DFT results

With r2SCAN+rVV10, we obtain for cesium magnesium sulfide (Cs2MgS3) (P21/c, No. 14) an average volume per atom of 32.4 Å³/atom.
Calculations on ScTa28Sb4Se4 (P-42m, No. 111) with r²SCAN yield an average volume per atom of 19.8 Å³/atom.
Calculations on LiAl2SiB3O10 (P-1) (no spin) with r²SCAN yield an average volume per atom of 7.7 Å³/atom.
With r²SCAN, we obtain for chromium manganese carbide (Cr2MnC2) (Cmcm, No. 63) an average volume per atom of 9.1 Å³/atom.
With r2SCAN+rVV10, we obtain for LiZnAsS4 (I-4, No. 82) an average volume per atom of 21.8 Å³/atom.
Calculations on platinum silicide (Pt3Si) (Pm-3m, No. 221) with r²SCAN yield an average volume per atom of 16.1 Å³/atom.
With r²SCAN, we obtain for LiPd2Sn intermetallic (Fm-3m, No. 225) an average volume per atom of 15.6 Å³/atom. Measurements on it find a volume of 15.36 Å³/atom (diffraction).
With r2SCAN+rVV10, we obtain for indium tin telluride (In12Sn5Te12) (I-43m, No. 217) an average volume per atom of 36.0 Å³/atom.
Calculations on La5Mg (P4/mmm) with r²SCAN yield an average volume per atom of 36.4 Å³/atom.
With r²SCAN, we obtain for Ba2CaB6O12 (R-3, No. 148) an average volume per atom of 12.5 Å³/atom. Experimentally, it has a volume of 12.48 Å³/atom (diffraction).
Calculations on zinc-blende Sn0.5Si0.5 with r2SCAN+rVV10 yield an average volume per atom of 27.0 Å³/atom.
With r²SCAN, we obtain for molybdenum selenide (Mo9Se11) (P63/m, No. 176) an average volume per atom of 24.1 Å³/atom. As measured, it has a volume of 23.29 Å³/atom (293 K, diffraction).